crystal	symmetry	system	measured	method	result
monoclinic AuPS4	No. 5	(001) slab	-	band alignment in G0W0 (on r2SCAN's bands)	quasiparticle ionisation energy (IE) from G_0W_0 6.94 eV; EA (G0W0, most stable surface) 5.27 eV
monoclinic Cd3HgLi8Cl16	No. 6	(001) slab	-	band alignment in G0W0 (on r2SCAN's bands)	quasiparticle ionisation energy (IE) from G_0W_0 10.07 eV; EA (G0W0, most stable surface) 5.70 eV
monoclinic K2PtN3O6Cl3	No. 11	(011) slab	-	band alignment in G0W0 (on r2SCAN's bands)	quasiparticle ionisation energy (IE) from G_0W_0 8.42 eV; EA (G0W0, most stable surface) 3.22 eV
monoclinic TlSbO2	No. 15	(010) slab	-	band alignment in G0W0 (on r2SCAN's bands)	quasiparticle ionisation energy (IE) from G_0W_0 5.45 eV; EA (G0W0) 3.13 eV
cristobalite-type BAsO4	-	(100) slab	-	band alignment in G0W0 (on r2SCAN's bands)	quasiparticle ionisation energy (IE) from G_0W_0 12.19 eV; EA (G0W0, most stable surface) 3.89 eV
tetragonal SnF4	No. 139	(001) slab	-	band alignment in G0W0 (on r2SCAN's bands)	quasiparticle ionisation energy (IE) from G_0W_0 13.81 eV; EA (G0W0, most stable surface) 6.12 eV
TiO2-B	-	(001) slab	TiO2 (P42/mnm): ionisation energy = 7.57 eV (single crystal, (001) face, UPS work function plus XPS valence-band edge); TiO2 (rutile, P42/mnm): electron affinity = 4 eV (single crystal, derived from Au barrier height, assuming effective mass 9 m0, Au Schottky barrier)	band alignment in G0W0 (on r2SCAN's bands)	quasiparticle ionisation energy (IE) from G_0W_0 8.27 eV; EA (G0W0, most stable surface) 3.70 eV
PbP2O7	P21	(001) surface	-	band alignment in G0W0 (on r2SCAN's bands)	quasiparticle ionisation energy (IE) from G_0W_0 11.75 eV; EA (G0W0, most stable surface) 7.05 eV
TlAlF6	R-3	(01-12) surface	-	band alignment in G0W0 (on r2SCAN's bands)	quasiparticle ionisation energy (IE) from G_0W_0 12.94 eV; EA (G0W0, most stable surface) 5.74 eV
defect chalcopyrite Ga2HgSe4	-	(100) slab	-	band alignment in G0W0 (on r2SCAN's bands)	quasiparticle ionisation energy (IE) from G_0W_0 7.23 eV; EA (G0W0, most stable surface) 5.25 eV
orthorhombic Ta2PbO6	No. 38	(100) slab	-	band alignment in G0W0 (on r2SCAN's bands)	quasiparticle ionisation energy (IE) from G_0W_0 6.63 eV; EA (G0W0, most stable surface) 2.71 eV
β-AgI	-	(11-20) slab	-	band alignment in G0W0 (on r2SCAN's bands)	quasiparticle ionisation energy (IE) from G_0W_0 6.99 eV; EA (G0W0, most stable surface) 4.18 eV